Crystal & Symmetry & Case & Theory & Volume per atom [Å^3/atom] & lab value \\
\hline
CsKMgSe$_2$ & P$\bar{4}$m2, #115 & pressure: 4.5 GPa & r2SCAN & 30 & - \\
Ga$_4$AsN$_3$ & P$\bar{4}$3m, #215 & - & LDA & 13 & - \\
PtAg$_3$ & Pm$\bar{3}$m, #221 & - & r2SCAN & 17 & - \\
LiBiGe$_2$O$_6$ & P4/mmm, #123 & - & PET-OMat-S (machine-learned potential) & 11 & - \\
monoclinic AgInCl₄ & C2/m & - & PET-OMAD-S+D3(BJ) (machine-learned potential) & 23 & - \\
FeNi & R$\bar{3}$m, #166 & - & vdW-DF-cx & 11 & FeNi (P4/mmm): volume 11.49 Å³/atom (diffraction) \\
LiBiO$_3$ & R$\bar{3}$c, #167 & - & PBEsol & 12 & - \\
B2 YRh & Pm-3m & -2.25% uniaxial strain along [001] & LDA & 19 & unstrained YRh (Pm-3m): volume 19.77 Å³/atom (diffraction) \\